First-principles data

HfTa5C6 (space group P-3m1), uniaxial strain ∥ [0001]: +1.2%
functional: DFT-PBEsol
mean transverse normal strain: -0.300 %

hcp Ag (space group P63/mmc), started as hcp
functional: DFT (LDA)
near-Fermi-level density of states (DOS, window half-width ≈ 0.2 eV): 0.284 states/eV per atom
mean magnitude of the group velocity on the Fermi surface: 13.42 10⁵ m/s

BaMoS3 (space group P63/mmc), +1.6% biaxial strain parallel to (11-20)
functional: SevenNet-l3i5 (machine-learned potential)
cell volume per atom: 23 A^3/atom

CrSe2 (chromium diselenide), sheet, constrained to the VSe2 lattice
functional: DFT-PBEsol
near-Fermi-level density of states (DOS, window half-width ≈ 0.2 eV): 0.979 states/eV per atom
DOS spin polarization near E_F: 81.72 %
maximum local spin moment: 2.240 Bohr magnetons

ZnCdO2 (space group P4/mmm), +2.4% biaxial strain parallel to (100)
functional: rev-vdW-DF2+U
cell volume per atom: 12 A^3/atom

Ga4B2N3As3 (space group Cm)
functional: PBEsol+D3
remark: doubtful: it includes the strain energy of another functional's geometry
formation energy from the elements: 0.0 eV per atom

LiMg2Hg (space group Fm-3m)
functional: vdW-DF-C09
near-Fermi-level density of states (DOS, window half-width ≈ 0.2 eV): 0.236 states/eV per atom
mean magnitude of the group velocity on the Fermi surface: 11.80 10⁵ m/s
Hill shear modulus: 35.42 GPa
E_VRH: 88.57 GPa
elastic constant C11: 80.59 GPa
elastic constant C12: 48.34 GPa

Sn2CSi5 (space group Cmm2), -1.5% uniaxial strain along [010]
functional: PBE0
remark: doubtful: the k-points may have missed a band edge, or a crossing of bands
computed direct band gap: 0.392 eV

MoTiC2 (space group R-3m)
functional: DFT-PBEsol
near-Fermi-level density of states (DOS, window half-width ≈ 0.2 eV): 0.342 states/eV per atom
mean magnitude of the group velocity on the Fermi surface: 5.129 10⁵ m/s

Mg2CdO3 (space group Immm)
functional: DFT-PBEsol
longest Cd bond length in the first coordination shell: 2.325 Å

Sn2SSe3 (space group P-3m1), P-3m1 chemical order, 25% hetero-pairs
functional: PBE+D3(BJ)
total energy with respect to the P3m1-ordered phase: 0.210 meV atom⁻¹

InNaO (space group P4/mmm), -1.5% biaxial strain parallel to (001)
functional: DFT-PBE
cell length a: 3.365 Å
lattice parameter c: 4.524 Å
crystallographic density D_x: 4.985 g/cm³
⟨d_NN⟩: 2.301 Å
minimum distance from O to its nearest neighbors: 2.262 Å
longest O bond length in the first coordination shell: 2.380 Å

B4Sb3P (space group P-43m)
functional: DFT-PBEsol
cell volume per atom: 16 A^3/atom

BaCuRuAs2 (space group I-4m2), +2% uniaxial strain along [001]
functional: DFT-PBE
cell length a: 4.100 Å
lattice parameter c: 12.92 Å
crystallographic density D_x: 6.907 g/cm³
⟨d_NN⟩: 2.654 Å
minimum distance from Ba to its nearest neighbors: 3.458 Å
longest Ba bond length in the first coordination shell: 4.577 Å

NbMn2Al (space group Fm-3m), AFM, alternating (110) planes
functional: DFT-PBE
total magnetic moment per atom: 0.0 μB per atom

NaLiC2 (space group Imm2), biaxially strained by +3% in the (010) plane, cell otherwise fixed
functional: PBE+D4
remark: doubtful; without LO-TO splitting
highest optical phonon frequency at Γ: 1857 1/cm

HfTiO4 (hafnium titanate) (space group I41md)
functional: DFT-PBE
cell volume per atom: 12 A^3/atom

ZnAl (space group R-3m), +3% biaxial strain parallel to (0001)
functional: PET-OMAD-S (machine-learned potential)
cell volume per atom: 16 A^3/atom

Pd3Bi2AlCl2 (space group I-4m2)
functional: r2SCAN+rVV10
cell volume per atom: 22 A^3/atom

Sn3SSe2 (space group Immm)
functional: PET-OMAD-S (machine-learned potential)
cell volume per atom: 25 A^3/atom

AgLiTa2O6 (space group R3), constrained to the NaLiTa2O6 lattice
functional: DFT-PBEsol
⟨d_NN⟩: 1.996 Å
average distance from the Ag site to its 6 nearest neighbors: 2.514 Å

1T-palladium ditelluride
functional: DFT (LDA)
near-Fermi-level density of states (DOS, window half-width ≈ 0.2 eV): 0.483 states/eV per atom
mean magnitude of the group velocity on the Fermi surface: 6.781 10⁵ m/s

K2NiF4-type Sr2ZrO4, uniaxial strain ∥ [001]: -2.4%
functional: DFT (LDA)
computed band gap: 3.0 eV

K3Mn2Cl7 (space group I4/mmm)
functional: DFT-r2SCAN
computed band gap: 2.4 eV

BaFe2HfO6 (space group P4/mmm)
functional: PET-OMat-S (machine-learned potential)
cell volume per atom: 12 A^3/atom

SmNiFeSn2 (space group I-4m2)
functional: DFT-r2SCAN
total magnetic moment per atom: 1.7 μB per atom

AgCuAs2Te2 (space group Pmn21)
functional: r2SCAN+D4
near-Fermi-level density of states (DOS, window half-width ≈ 0.4 eV): 0.202 states/eV per atom

alpha-quartz SiO2 (space group P3221), -1.5% biaxial strain in the (11-20) plane
functional: DFT-PBEsol
strain perpendicular to the (11-20) plane: 0.351 %

MgSnN2 (magnesium tin nitride) (space group P3m1), constrained to the MgGeN2 lattice
functional: SCAN
computed band gap: 0.6 eV
lab value: unstrained MgSnN2 (alloy, Fm-3m): band gap = 2.3 eV

NbW3Mo2 (space group Amm2), +2.25% uniaxial strain along [010]
functional: DFT-r2SCAN
longest Mo bond length in the first coordination shell: 2.801 Å
mean transverse normal strain: -0.628 %

cinnabar-type mercury selenide
functional: DFT-PBEsol
m_h* (harmonic average over directions): 3.797 m₀
lab value: HgSe (zinc blende, F-43m): hole mass = 0.78 m_e

CdZnS2 (space group P3m1)
functional: HSE06@PBE
computed direct band gap: 2.360 eV